Computed values

Task: estimate the HSE06@PBE result for a 2D form of In2GaSe3 (-0.5% uniaxial strain along a shortest lattice vector).
Answer: calculated band gap 2.45 eV

Q: What does PET-OMAD-S (machine-learned potential) give for NbNiSi (F-43m) (at 4.5 GPa)?
A: The volume is 14.4 Å³/atom.

Q: What does PET-OMAD-S (machine-learned potential) give for Li2CrO4 (dilithium chromate) (Cmcm)?
A: The volume is 10.6 Å³/atom.
Experimentally, Li2CrO4 (R-3) has a volume of 12.68 Å³/atom (diffraction).

Task: estimate the LDA result for LiMoP2O8 (P2_1/c) (-4.5% uniaxial strain along [100]).
Answer: calculated band gap 0.00 eV

Q: What does r²SCAN give for La2Zn17 (R-3m) (+2.25% uniaxial strain along [1-100])?
A: The density of states within about 0.4 eV of the Fermi level is 0.252 states/eV per atom.

Task: estimate the PET-OMat-S (machine-learned potential) result for Co (Im-3m) (remark: doubtful: the cell is unstable against strain in DFT).
Answer: elastic constant C11 131.0 GPa, elastic constant C12 192.3 GPa and elastic constant C44 138.3 GPa

Q: What does PBEsol give for rock-salt LaS (Fm-3m)?
A: The density is 5.808 g/cm³, the mean distance to the nearest neighbour is 2.902 Å, the lattice constant a is 5.804 Å and the mean distance from the La site to its 6 nearest neighbours is 2.902 Å.
As measured, it has a density of 5.75 g/cm³ (293 K) and a = 5.84 Å (rock-salt).

Task: estimate the rev-vdW-DF2 result for ordered W0.25Mo0.75Te2 (P-6m2) (+3% uniaxial strain along [0001]).
Answer: mean transverse strain -0.175 %

Q: What does PBE give for Ba3SnTi2O9 (P4/mmm) (at 8 GPa)?
A: The electron effective mass is 0.64 m_e.

Q: What does PBE give for Cu2GaAlO4 (C2/m) (-1% biaxial strain in the (001) plane)?
A: The volume is 10.7 Å³/atom.

Q: What does MACE-MPA-0+D3(BJ) (machine-learned potential) give for ordered Mg0.5Zn0.5Te (P3m1) (remark: without LO-TO splitting)?
A: The highest zone-center phonon is 257 cm-1.

Q: What does LDA give for Al2NP (R3m) (+2% biaxial strain in the (0001) plane)?
A: The energy relative to the unstrained cell is 6.743 meV/atom and the mean in-plane stress, positive in tension is 4.112 GPa.

Q: What does PBEsol give for ordered LiCl0.5Br0.5 (P3m1) (-1% biaxial strain in the (0001) plane)?
A: The volume is 22.1 Å³/atom.

Task: estimate the PBE+D3 result for NaZnP (P4/nmm) (-1.5% uniaxial strain along [001]).
Answer: volume 18.1 Å³/atom

Task: estimate the SevenNet-0 (machine-learned potential) result for HfW3Mo2N6 (C2/m).
Answer: lowest optical phonon at the zone centre (negative if imaginary) 68.26 cm⁻¹

Task: estimate the r²SCAN result for Ga2Al2SbAs3 (Fmm2) (+3.6% shear strain between [001] and [010]).
Answer: calculated band gap 0.81 eV